Ag1 Al1 Cu1, (100)-oriented slab, ~8 Å thick, outermost Ag replaced by Pt
functional: DFT-LDA
E_vac − E_F: 4.76 eV

tetragonal Cr1 N3 Ti2 (space group I4/mmm, #139), (110) face, film thickness 4.2 Å
functional: DFT-LDA
E_vac − E_F: 3.33 eV

FeB-type titanium monosilicide, (100) face, film thickness 6.5 Å
functional: DFT (PBEsol)
E_vac − E_F: 3.00 eV

monoclinic Hf1 Si2 Ti1 (space group P2₁/m, #11), (110) face, film thickness 6.0 Å
functional: DFT (PBE)
E_vac − E_F: 3.37 eV

alpha-zirconium monosilicide, (010) face, film thickness 9.4 Å
functional: DFT (PBEsol)
E_vac − E_F: 3.59 eV

tetragonal C1 Cr2 N1 Nb2 (space group P4mm, #99), (110) face, film thickness 4.3 Å
functional: r2SCAN meta-GGA
remark: doubtful
E_vac − E_F: 3.95 eV

bcc indium, (110) face, film thickness 13.5 Å
functional: RPBE
E_vac − E_F: 3.68 eV
expt.: In (tetragonal, I4/mmm): work function = 4.12 eV

CrB-type YGe (space group Cmcm), (010) surface, 10.8 Å film
functional: DFT (PBE)
E_vac − E_F: 2.57 eV

fcc ruthenium, (111) face, film thickness 6.5 Å
functional: DFT (PBEsol)
E_vac − E_F: 5.20 eV
expt.: Ru (P63/mmc): work function = 4.5 eV

Ni (space group Fm-3m), (111) surface, 7.9 Å film
functional: DFT-LDA
E_vac − E_F: 5.49 eV
expt.: work function = 5.22 eV (fcc, single crystal, (111) face, thermionic emission)

ReSSe (space group P-3m1), sheet, 2 layers
functional: r2SCAN+rVV10
E_vac − E_F: 4.33 eV

CoCuAl2 (space group Pmn21), (010) surface, 9.4 Å film
functional: DFT (PBEsol)
E_vac − E_F: 4.37 eV

face-centered cubic gold, (110) face, film thickness 17.2 Å
functional: DFT-LDA
E_vac − E_F: 5.45 eV
expt.: work function = 5.37 eV (fcc, (110) face)

rock-salt hafnium nitride (space group Fm3̄m, #225), (001) face, film thickness 9.1 Å
functional: DFT (PBE)
E_vac − E_F: 2.29 eV
expt.: HfN (Fm-3m): work function = 3.7 eV

high-temperature LaIr₂Si₂, (100) face, film thickness 8.4 Å
functional: DFT (PBEsol)
E_vac − E_F: 4.08 eV

alpha-titanium (space group P6₃/mmc, #194), (101̄0) face, film thickness 5.0 Å
functional: DFT-LDA
E_vac − E_F: 4.00 eV
expt.: Ti (P63/mmc): work function = 4.33 eV (approximate)

hexagonal Hg2 La1 (space group P6/mmm, #191), (112̄0) face, film thickness 5.0 Å
functional: DFT (PBEsol)
E_vac − E_F: 3.72 eV

MgCu2O3 (space group Pmmn), (010) surface, 19.0 Å film
functional: DFT (PBE)
E_vac − E_F: 5.47 eV

Co2 Ru1, (100)-oriented slab, approximately 9 Å in thickness, {10-12}-oriented with respect to the parent hexagonal axes
functional: r2SCAN meta-GGA
remark: doubtful
E_vac − E_F: 4.40 eV

monoclinic Ge1 Mo1 Si1 (space group C2/m, #12), (110) face, film thickness 9.0 Å
functional: r2SCAN meta-GGA
E_vac − E_F: 4.98 eV

Ag (space group Fm-3m), (111) surface, 7.2 Å film
functional: DFT (PBE)
E_vac − E_F: 4.59 eV
expt.: work function = 4.5 eV (single crystal, (111) face, 298 K, UPS secondary electron cutoff)

C54 titanium digermanide, (100) face, film thickness 6.2 Å
functional: r2SCAN meta-GGA
E_vac − E_F: 4.12 eV

monteponite (cadmium oxide), (001) face, film thickness 7.0 Å
functional: DFT (PBEsol)
E_vac − E_F: 5.03 eV

MnNi2Si, (110) film, about 8 Å thick
functional: r2SCAN+rVV10
E_vac − E_F: 4.74 eV